tetragonal Ba2 In1 Nb1 O6 (space group P4/mmm, tetragonal), at 3 GPa
functional: PET-OMat-S (machine-learned potential)
average volume per atom: 15 Å³ per atom

FeRhPtAl (space group Pmmm), +3% uniaxial strain along [010]
functional: PET-OMat-S (machine-learned potential)
average volume per atom: 14 Å³ per atom

KBiO2 (space group R-3m)
functional: MACE-MPA-0 (machine-learned potential)
average volume per atom: 18 Å³ per atom
expt.: KBiO2 (C2/c): volume = 18.92 Å³/atom (diffraction)

tetragonal Bi2 Hg1 O6 Ti1 (space group P4mm, tetragonal)
functional: PBE+D3(BJ)
average volume per atom: 15 Å³ per atom